Simulation summary

r²SCAN+rVV10 run on Ca2CoPt3Si4 (space group P-4m2), neutral Si vacancy (site 2 of 3), 30-atom cell (remark: doubtful) finished: total spin moment m_s of the cell = 2.761 μB
r²SCAN+SOC run on PdAg2 (space group Pnma, no. 62), (001)-oriented surface, 18.1 Å thick finished: work function Φ = 4.55 eV
r²SCAN+rVV10 run on LiSO3F (space group C2/m) finished: length of lattice vector a = 8.435 Å, lattice parameter b = 7.459 Å, c-axis lattice parameter = 4.649 Å; vs measured: a = 8.54, b = 7.62, c = 4.98 Å (crystal structure determination, on the paper's own axes)
PBEsol run on CaScTaIr2 (space group I-4m2, no. 119), (100)-oriented surface, 6.5 Å thick finished: surface energy = 1.72 J/m^2
PBEsol run on Cs2InBr3Cl2 (space group Cm, no. 8) finished: calculated band gap = 2.76 eV
PBEsol run on IrPd3 (space group I4/mmm, no. 139), neutral O interstitial, Ir-rich case, periodic cell with 32 atoms finished: defect formation enthalpy ΔH_f = 1.32 eV
r2SCAN run on GeSi4 (space group I41/amd, no. 141), (001)-oriented surface, hydrogen-terminated film, 20.5 Å thick finished: CBM depth below vacuum = 3.95 eV
GFN1-xTB (tight binding) run on SiGe (space group P1, no. 1), neutral Si-on-Ge antisite defect (site 4 of 7), 28-site supercell finished: calculated widest DOS gap near the Fermi level E_F = 0.341 eV, calculated gap between the highest occupied and lowest unoccupied levels = 0.341 eV; vs measured: Si0.5Ge0.5 (alloy, amorphous): optical gap 1.43 eV (film, hydrogenated a-Si,Ge:H, about 50 at.% Ge, magnetron sputtered, Tauc plot)